First-principles data

We ran r²SCAN+rVV10 on GaPBr4Cl4 (No. 82) and found that its E_f is -0.86 eV per atom.
We ran r²SCAN+U on the rubidium strontium cobalt oxide RbSrCo2O4 (No. 82) and found that its atomic volume is 14.9 Å3/atom.
When the vanadium nickel boride VNiB3 (No. 63) is calculated with a learned potential, on a structure that the potential relaxed and DFT didn't, the equilibrium volume V0 from ML force field relaxation only (no DFT relaxation) is 7.85 Å3/atom, the energy of formation ΔEf from a machine-learned interatomic potential at the geometry optimized with that potential rather than DFT is -0.522 eV per atom and the ΔE_MLIP vs. competing phases (MLIP-relaxed, not DFT-relaxed) is 6 meV atom⁻¹.
We ran r2SCAN on the barium mercury zinc nitride Ba2HgZnN2 (No. 139) and found that its E_f is -0.04 eV per atom.
When the potassium yttrium copper sulfide KY2CuS4 (No. 63) is calculated with DD-r²SCANH with spin-orbit coupling, the calculated energy band gap is 2.25 eV.
We ran r2SCAN on elpasolite K2NaScF6 and found that its volumetric mass density is 2.88 g/cm^3, its decomposition energy ΔEd (compound minus competing phases) is -27 meV atom⁻¹ and its energy of cohesion is 4.79 eV per atom.
We ran PBEsol on Ti2CSe (No. 194) and found that its bulk resistivity at room temperature is 18.0 micro-ohm cm.
When rubidium auride (No. 141) is calculated with r2SCAN, the optical transmission window width above the lowest-energy plasmon is 0.07 eV, the width of the photon-energy range with indefinite permittivity is 0.43 eV, the chroma is 42, the lightness L* is 75, the a* value is 2 and the CIELAB yellow-blue coordinate b* is 42.
We ran r2SCAN on L12 UIr3 and found that its electrical resistivity of a square nanowire 8 nm wide at 300 K (r2SCAN) is 43.4 micro-ohm cm.
We ran r²SCAN+rVV10 on LiBaSb (P63/mmc) and found that its calculated EP at the smallest direct gap is 2.95 eV.
In experiments on SiO2 (P3221), the volume is 12.55 Å³/atom (diffraction). When silica (No. 104) is calculated with r²SCAN+rVV10, the atomic volume is 14.4 Å3/atom.
We ran HSE06 on the barium actinium telluride BaAc2Te4 (No. 122) and found that its calculated min. direct gap is 2.21 eV and its calculated Eg^SOC is 1.86 eV.
We ran r2SCAN on KNaB2O4 (No. 146) and found that its static relative permittivity is 6.9.
When potassium hexachlorotungstate(IV) (No. 139) is calculated with r²SCAN+rVV10, the max. atomic moment is 1.16 Bohr magnetons, the magnetization is 0.00 T and the energy change from FM to the most stable non-FM ordering is -15 meV per magnetic atom.
When the strontium cadmium zinc oxide Sr2CdZnO4 (No. 8) is calculated with r2SCAN, the E_f is -2.20 eV per atom.
We ran r²SCAN+D4 on aluminum thiophosphate (No. 112) and found that its volumetric mass density is 2.12 g/cm^3 and its decomposition energy ΔEd (compound minus competing phases) is -19 meV atom⁻¹.